Calculated properties

PBE0@PBE predicts that a (001) film of ZrGeO₄ (~10 Å thick, outermost O replaced by S) has a calculated E_gap of 3.04 eV.

PW91 gives low cristobalite (SiO₂) a calculated E_gap of 5.48 eV. In experiments on SiO2 (phase not stated), the band gap is 9.0 eV (300 K).

PBE gives SiSn in Imm2, No. 44 a calculated E_gap of 0.00 eV.

HSE06 gives Co₃VN in P4/mmm, No. 123 a calculated E_gap of 0.00 eV.

PBEsol predicts that the (100) surface of Pd2Ni3 in C2/m (7.4 Å film) has a calculated E_gap of 0.00 eV.

HSE06@PBE gives a (112̄0) slab of GaAl₂P₂As in P3m1, No. 156 (5.9 Å thin film) a calculated E_gap of 1.06 eV.

HSE06+D3(BJ) predicts that Al₂In₂As₃Sb in Pmm2, No. 25 has a calculated E_gap of 1.26 eV.

HSE06@PBE gives Zn₃SeTe₂ in P3m1, No. 156 a calculated E_gap of 1.47 eV.

HSEsol gives WTiTe₈ in P422, No. 89 a calculated E_gap of 0.00 eV.

PBE predicts that a (101̄0) slab of C14 Laves phase Co₂Ta (12.4 Å thin film) has a calculated E_gap of 0.00 eV.

HSE06@PBE predicts that La₂SO₆ in C2/c, No. 15 has a calculated E_gap of 7.65 eV. Experiment gives it a band gap of 5.3 eV (monoclinic).

HSE06@PBE gives a (101̄0) slab of wurtzite GaP (16.6 Å thin film) a calculated E_gap of 2.07 eV. In experiments on GaP (P63mc), the band gap is 2.19 eV (nanostructure, film, 10 K, photoluminescence excitation).

HSE06 gives CuAuLa₂Se₄ in Pma2, No. 28 a calculated E_gap of 1.73 eV.

PBE predicts that the (10-11) surface of SiC2 in P-3m1 (11.9 Å film) has a calculated E_gap of 0.00 eV.

PBEsol predicts that SbPbAsO₆ in P312, No. 149 has a calculated E_gap of 2.15 eV.

PBEsol gives a (100) slab of α-LiSiNO (5.2 Å thin film) a calculated E_gap of 3.50 eV.

PBEsol predicts that Al₄ZnCdO₈ in F4̄3m, No. 216 has a calculated E_gap of 3.19 eV.

r2SCAN+rVV10 gives a sheet of ZrSe₃ in P2₁/m, No. 11 (2 ML) a calculated E_gap of 0.66 eV. Experimentally, bulk ZrSe3 (ZrSe3 type, P21/m) has an optical gap of 1.25 eV.

r2SCAN predicts that a (110) slab of Al₆Co in Immm, No. 71 (11.3 Å thin film) has a calculated E_gap of 0.00 eV.

PBE predicts that a (101̄0) slab of FePt in R3̄m, No. 166 (3.9 Å thin film) has a calculated E_gap of 0.00 eV. In experiments on bulk FePt (P4/mmm), the band gap is 0 eV (metallic, no gap).

PBE gives ZnCdO₂ in Pmc2₁, No. 26 (remark: doubtful: the gap is so narrow that the bands may be crossed or inverted) a calculated E_gap of 0.08 eV.

PBEsol predicts that a (010) slab of GaAgAsBr in Cc, No. 9 (12.5 Å thin film) has a calculated E_gap of 0.66 eV.

HSE06@PBE gives a sheet of MoWO₄ in Cm, No. 8 (2 ML) a calculated E_gap of 1.76 eV.

PBE+D3(BJ) predicts that the (0001) surface of hexagonal La2O3 in P-3m1 (12.4 Å film) has a calculated E_gap of 4.06 eV. Experimentally, bulk La2O3 (P-3m1) has a band gap of 5.4 eV.